Computed values

CoCeO₃ (space group R-3c, No. 167) / PET-OMat-S (machine-learned potential) (remark: without LO-TO splitting) / highest-frequency Γ mode without LO–TO splitting 622 cm-1
NiCoB₂ (space group Pmn2₁, No. 31) / DFT (PBE) / volume per atom 7.9 Å^3/atom
AlGaInAs₃ (space group P3m1, No. 156), [11-20] axis strained uniaxially by -0.75% / GFN1-xTB (tight binding) / volume per atom 23.8 Å^3/atom
ReMoSe₄ (space group Cm, No. 8), [100] axis strained uniaxially by -1.2% / rev-vdW-DF2 / cell length a 13.07 Å / b lattice parameter 3.261 Å / cell length c 5.735 Å / calculated density 8.213 g/cm3 / mean NN distance 2.522 Å / minimum first-shell distance around Re 2.500 Å
PbSnSe2 (space group R-3m) / MS2 / lowest zone-center optical phonon frequency (negative if imaginary) 38.09 cm-1
rock-salt CaO (space group Fm-3m), +2% biaxial strain in the (001) plane / GW (G0W0@PBEsol) / calculated band gap 5.85 eV [experiment: unstrained CaO (Fm-3m): band gap 7.0 eV]
HfGeO₄ (space group Cmmm, No. 65) / DFT-LDA / directional harmonic mean hole mass ⟨1/mh*⟩⁻¹ 1.608 m₀ / Voigt–Reuss–Hill shear modulus 113.7 GPa / VRH-averaged elastic modulus E 294.4 GPa / Hill-averaged Poisson ratio 0.294 / vL (polycrystal) 6.946 km/s
CdTaSe₂ (space group P-6m2, No. 187) / DFT (r2SCAN) / volume per atom 23.4 Å^3/atom